Calculated properties

Calculations on L12 ErPt<sub>3</sub> with DFT (PBE) yield a formation energy of -1.05 eV per atom. Experimentally, ErPt3 (Pm-3m) has a formation enthalpy of -370 kJ/mol (give or take 0.019, by direct synthesis calorimetry).